Computed values

We ran PBE on Ta5Ge3 (P63/mcm) and found that its formation energy is -0.27 eV/atom.
We ran r2SCAN on SnHf3O8 (P-4m2) (remark: doubtful: it includes the strain energy of another functional's geometry) and found that its formation energy is -3.34 eV/atom.
When BaSrTi2O6 (P4/mmm) is calculated with MS2 (remark: doubtful: it includes the strain energy of another functional's geometry), the formation energy is -3.36 eV/atom.
We ran PBEsol on Si2CGe (Cm) and found that its formation energy is 0.19 eV/atom.
When MoVS3Te (P3m1) is calculated with PBE+D3(BJ), the formation energy is -0.79 eV/atom.
We ran PBE on Zr2LaNaO6 (Cm) and found that its formation energy is -3.14 eV/atom.
When Nb5Ti (P2/m) is calculated with PET-OMat-S (machine-learned potential), the formation energy is 0.01 eV/atom.
We ran PET-OMAD-S (machine-learned potential) on titanium(II) selenide (Pm-3m) and found that its formation energy is -0.94 eV/atom. In the lab, TiSe (phase not stated) shows a formation enthalpy of -222 kJ/mol (298.15 K, provisional value, uncertainty 42 kJ/mol, phase homogeneity range uncertain, calorimetry).
We ran PBE+D3 on Ag3In3SnSb (Pmm2) (remark: doubtful: it includes the strain energy of another functional's geometry) and found that its formation energy is 0.05 eV/atom.
We ran PBEsol on GaZnLa (P-6m2) and found that its formation energy is -0.51 eV/atom.
We ran PBE on SnHfSrBaO6 (P42/mmc) (remark: doubtful: it includes the strain energy of another functional's geometry) and found that its formation energy is -2.75 eV/atom.
We ran r2SCAN on tetrairon mononitride (Pm-3m) (remark: doubtful: it includes the strain energy of another functional's geometry) and found that its formation energy is -0.02 eV/atom. Experiment gives it a formation enthalpy of -11.1 kJ/mol (roaldite, 298.15 K).
We ran PBE on TiSi2O6 (C222) (ordered P2 structure with 33% unlike-atom pairs) (remark: doubtful: it includes the strain energy of another functional's geometry) and found that its formation energy is -2.75 eV/atom.
When Sn3SiO8 (Pmmm) (Pmmm order with 0% unlike pairs) is calculated with rSCAN (remark: doubtful: it includes the strain energy of another functional's geometry), the formation energy is -1.97 eV/atom.
When VCr4SiC (Cmc21) is calculated with PBE, the formation energy is -0.24 eV/atom.
We ran RPBE on BiFeSr2O6 (Fm-3m) (remark: not the ground state; doubtful: it includes the strain energy of another functional's geometry) and found that its formation energy is -1.72 eV/atom.
When Ti3GeO8 (P2/m) is calculated with PBE, the formation energy is -2.66 eV/atom.
When Hf2CaSrO6 (Amm2) is calculated with SevenNet-0 (machine-learned potential), the formation energy is -3.35 eV/atom.
We ran PBEsol+D3 on In3P2As (Imm2) and found that its formation energy is -0.20 eV/atom.
We ran LDA on GeBi4Te7 (P-3m1) and found that its formation energy is -0.19 eV/atom. As measured, GeBi4Te7 (P-3m1) has a formation enthalpy of -191 kJ/mol (quantitative DTA).
We ran PBEsol+D3(BJ) on GaTlSeTe (Cm) (remark: doubtful: it includes the strain energy of another functional's geometry) and found that its formation energy is -0.19 eV/atom.
When ScCaNH2 (P-6m2) is calculated with PET-OMAD-S (machine-learned potential) (remark: doubtful: it includes the strain energy of another functional's geometry), the formation energy is -0.56 eV/atom.
When AlB5N6 (P31m) is calculated with PBE, the formation energy is -1.09 eV/atom.
We ran PBEsol on HfSiW2O10 (Pmm2) and found that its formation energy is -2.39 eV/atom.
We ran LDA on magnesium dihydride (Pa-3) (remark: doubtful: it includes the strain energy of another functional's geometry) and found that its formation energy is -0.29 eV/atom. Experimentally, MgH2 (P42/mnm) has a formation enthalpy of -75.3 kJ/mol (298.15 K).
When potassium tetrathioantimonate (I-43m) is calculated with PBE, the formation energy is -0.89 eV/atom.
We ran SCAN on TiHf2Si6 (C222) (remark: doubtful: it includes the strain energy of another functional's geometry) and found that its formation energy is -0.45 eV/atom.
We ran PBEsol on Ti2ZrHfO8 (Pmm2) and found that its formation energy is -3.29 eV/atom.
When Sn5Si7 (P3m1) is calculated with r2SCAN (remark: doubtful: it includes the strain energy of another functional's geometry), the formation energy is 0.18 eV/atom.
We ran LDA on ZnBiS (Pnma) and found that its formation energy is -0.30 eV/atom.
We ran SCAN on Sn2GeSiO8 (Cmmm) (remark: doubtful: it includes the strain energy of another functional's geometry) and found that its formation energy is -2.07 eV/atom.
We ran PBE on Sn2Ge3Pb3 (Pm) and found that its formation energy is 0.19 eV/atom.